First-principles data

* ordered Cd0.5Zn0.5S0.5Se0.5 in P3m1: GW (G0W0@PBE) computed VBM–CBM gap 1.53 eV; vs measured: Cd0.5Zn0.5S0.5Se0.5 (wurtzite, P63mc): band gap 2.45 eV (film, 300 K, optical transmission)
* InSbSeTe2 in R3m: DFT-HSE06 (remark: doubtful: the step to a band edge, which was taken from another method's bands, may not hold here) computed VBM–CBM gap 0.27 eV
* BaPbO3 in Imma: DFT-PBE computed VBM–CBM gap 0.26 eV
* Li2BaI4 in P-42m: DFT-PBE computed VBM–CBM gap 3.71 eV
* Li2CuCl3 in P-3m1, on the lattice of Li2CuBr3: DFT-PBE computed VBM–CBM gap 1.75 eV
* ordered Si0.5Ge0.5 in Cm, +1% (001) biaxial strain: DFT-HSE06 computed VBM–CBM gap 1.04 eV; vs measured: Si0.5Ge0.5 (alloy, amorphous): optical gap 1.43 eV (film, hydrogenated a-Si,Ge:H, about 50 at.% Ge, magnetron sputtered, Tauc plot)
* LiGaF4 in P-43m: rSCAN computed VBM–CBM gap 6.45 eV
* cubic PbTiO3 in Pm-3m: GW (G0W0@PBE) computed VBM–CBM gap 2.83 eV
* WNbS2Te2 in P3m1, ε_[11-20] = -3%, uniaxial: DFT (LDA) computed VBM–CBM gap 0.00 eV
* ordered KCaAs0.5Sb0.5 in P4mm: DFT-r2SCAN computed VBM–CBM gap 1.90 eV
* zinc-blende GaSb in F-43m: PBE0 computed VBM–CBM gap 0.93 eV; vs measured: band gap 0.81 eV (zincblende, 4 K)
* ScCN in C2/m: DFT-PBEsol computed VBM–CBM gap 0.51 eV